{"formula": "CrRh2Se4", "sg": "C2/m", "case": "up-up-down spin configuration", "xc": "r²SCAN", "net magnetization [μB per atom]": 0.17}
{"formula": "H5NaRb4", "sg": "R-3m", "xc": "r²SCAN", "volume per atom [Å³/atom]": 24.1}
{"formula": "AsBa2BiO6", "sg": "R-3", "case": "keeping the Ba2BiSbO6 lattice", "xc": "GGA-PBEsol", "⟨d_NN⟩ (As site, 6-fold coordination) [Å]": 1.914}
{"formula": "Be2Cd3Se2Te3", "sg": "R3m", "xc": "PET-OMat-S (machine-learned potential)", "formation enthalpy [eV/atom]": -0.39}
{"formula": "C3H9ISn", "sg": "P2_1/m", "xc": "r²SCAN+D3(BJ)", "remark": "doubtful", "lattice parameter b [Å]": 8.272, "unit cell dimension c [Å]": 6.897, "longest I–neighbour distance in the first coordination sphere [Å]": 3.454}
{"formula": "Fe4HfZr", "sg": "F-43m", "case": "[001] axis strained uniaxially by +1%", "xc": "PBEsol+DMFT", "largest long-lived d-shell local moment in the paramagnetic state [Bohr magnetons]": 0.770, "largest instantaneous d-shell magnetic moment [Bohr magnetons]": 1.949, "mass enhancement m*/m": 1.919}
{"formula": "magnesium zirconate", "sg": "P4mm", "xc": "HSE", "calculated bandgap [eV]": 3.69}
{"formula": "C2Cl16Si6", "sg": "P-1", "case": "under 4.5 GPa pressure", "xc": "HSE06+D3", "calculated smallest direct gap [eV]": 5.821}
{"formula": "CGe2Si", "sg": "R3m", "xc": "GGA-PBEsol", "volume per atom [Å³/atom]": 15.9}
{"formula": "F6KU", "sg": "R-3", "xc": "HSE", "remark": "doubtful; without LO-TO splitting", "maximum zone-center phonon frequency (no LO-TO splitting) [1/cm]": 616}
{"formula": "C4H6N2Te2Ge", "sg": "Pmmn", "case": "under 2 GPa pressure", "xc": "r²SCAN+D3(BJ)", "unit-cell parameter a [Å]": 7.370, "lattice parameter b [Å]": 10.12, "unit cell dimension c [Å]": 5.566, "ρ_calc [g/cm³]": 3.279, "avg. NN distance r_NN [Å]": 1.278, "minimum first-shell distance around Ge [Å]": 1.873}
{"formula": "C12H8N2O4", "sg": "P-1", "case": "under 1 GPa pressure", "xc": "r²SCAN+D3(BJ)", "remark": "doubtful", "reciprocal of the direction-averaged inverse hole effective mass [m0]": 5.574}
{"formula": "In4Pd", "sg": "I4_1/a", "xc": "PET-OMat-S (machine-learned potential)", "shear modulus (VRH average) [GPa]": 10.86, "E_VRH [GPa]": 30.13, "stiffness matrix element C11 [GPa]": 69.09, "stiffness matrix element C12 [GPa]": 33.14, "stiffness matrix element C13 [GPa]": 30.64, "stiffness matrix element C33 [GPa]": 74.76}
{"formula": "Pb3Pt2Se3Te2", "sg": "R-3m", "xc": "r²SCAN", "ρ_calc [g/cm³]": 9.726, "avg. NN distance r_NN [Å]": 2.899, "unit-cell parameter a [Å]": 4.189, "unit cell dimension c [Å]": 50.70, "⟨d_NN⟩ (Pt site, 6-fold coordination) [Å]": 2.699}
{"formula": "Cs3SeO4F", "sg": "I4/mcm", "xc": "vdW-DF2", "remark": "doubtful: it includes the strain energy of another functional's geometry", "formation enthalpy [eV/atom]": -1.85}
{"formula": "B2NiO6Si", "sg": "R-3", "xc": "AM05", "volume per atom [Å³/atom]": 8.0}
{"formula": "Cl2HgNO3Rb", "sg": "P6_3/mmc", "xc": "r²SCAN", "formation enthalpy [eV/atom]": -0.95}
{"formula": "AlHgZr2", "sg": "P4/mmm", "xc": "GGA-PBEsol", "Debye temperature derived from elastic moduli [K]": 289.3}
{"formula": "NpP", "sg": "P63/mmc", "expt.": "NpP (NaCl type, Fm-3m): ordered moment 1.8 μB (for Np, smaller of two moments in 3+3- structure)", "xc": "LDA+U", "near-Fermi-level density of states (DOS, window half-width ≈ 0.2 eV) [states/eV per atom]": 2.569, "average band velocity magnitude at E_F [10⁵ m/s]": 0.973, "electron spin polarization in an energy window around E_F [%]": 74.14, "max. atomic spin moment m_s [Bohr magnetons]": 3.460}
{"formula": "alpha-PbO2-type silica", "expt.": "SiO2 (α, P3121): Debye temperature 572 K (calorimetric, from low-temperature specific heat)", "xc": "GGA-PBEsol", "Debye temperature derived from elastic moduli [K]": 1191}
{"formula": "Ca6OTl2", "sg": "Fm-3m", "xc": "GGA-PBEsol", "volume per atom [Å³/atom]": 26.5}
{"formula": "Co5MgTi4", "sg": "P4/mmm", "xc": "MS1", "remark": "doubtful", "formation enthalpy [eV/atom]": -0.50}
{"formula": "Co8MoTa2W", "sg": "P3m1", "xc": "HSE", "calculated bandgap [eV]": 0.00}
{"formula": "Nb2Se3", "sg": "P2_1/m", "expt.": "volume 20.02 Å³/atom (diffraction)", "xc": "PBEsol+D3(BJ)-ATM", "volume per atom [Å³/atom]": 18.8}
{"formula": "V4Mo3Rh", "sg": "P4/mmm", "xc": "DFT-LDA", "volume per atom [Å³/atom]": 13.6}
{"formula": "Pd10S7Se", "sg": "P1", "xc": "GGA-PBEsol", "volume per atom [Å³/atom]": 16.5}
{"formula": "Bi4Cs4HgRb4Zn", "sg": "C2/m", "case": "under 0.5 GPa pressure", "xc": "GGA-PBEsol", "volume per atom [Å³/atom]": 49.8}
{"formula": "Cs2NaNF6", "sg": "Fm-3m", "case": "at 6 GPa", "xc": "HSE", "electron effective mass [m0]": 1.39}
{"formula": "Ba2CaRuSe6", "sg": "I4/m", "xc": "GGA-PBEsol", "volume per atom [Å³/atom]": 26.6}
{"formula": "silver(II) hexafluoroantimonate", "sg": "P-1", "xc": "rVV10", "near-Fermi-level density of states (DOS, window half-width ≈ 0.4 eV) [states/eV per atom]": 0.263, "shear modulus (VRH average) [GPa]": 8.54, "E_VRH [GPa]": 22.47, "Poisson's ratio from the Hill-averaged bulk and shear moduli": 0.315}
{"formula": "cubic inverse perovskite Ca3GeO", "case": "under 2 GPa pressure", "xc": "r²SCAN", "median photon energy hν for optical transitions [eV]": 2.327}
{"formula": "gamma-nitrogen", "xc": "OFR2", "remark": "doubtful: it includes the strain energy of another functional's geometry", "energy per atom referenced to the P63/mmc structure [meV per atom]": -8.65}